Simulation summary

formula  symmetry  case  theory  remark  result  measured
SnGe2O6  Ima2  using the SnSi2O6 cell parameters  rigid-ion Morse (force field)  -  frequency of the lowest Γ-point optical mode (negative values denote imaginary frequencies) -84.57 cm-1  -
Bi2ScAlO6  R3  (0001) in-plane biaxial strain of +1.5%, no out-of-plane cell relaxation  PET-OMAD-S (machine-learned potential)  -  strain energy 5.704 meV atom⁻¹; average in-plane normal stress (+ tensile, − compressive) 4.836 GPa  -
beta-diplatinum silicide  -  -  AM05  -  mean atomic volume 14 Å³ per atom  Pt2Si (I4/mmm): volume 15.49 Å³/atom (diffraction)
Al2GeS  I-42d  -  PBEsol  without LO-TO splitting  highest-frequency Γ mode without LO–TO splitting 388 cm-1  -
yttrium orthovanadate  I41/amd  -  HISS  -  calculated E_gap 5.2 eV  optical gap 4.0 eV (absorption edge, approximate)
Mg3SSe2  Immm  +2% biaxial strain parallel to (001)  LDA  -  mean atomic volume 20 Å³ per atom  -
In2GaAlP4  R3m  -  PBE0+SOC  -  calculated E_gap 2.4 eV  Al0.25Ga0.25In0.5P (alloy, F-43m): band gap 2.25 eV (disordered alloy, at direct-indirect crossover composition)
CaIrMnSi2  I-4m2  -  N12  -  electronic density of states near the Fermi level (within about 0.2 eV) 0.621 states/eV per atom; spin polarization ratio near the Fermi energy -44.99 %; maximum local spin moment 2.185 μ_B  -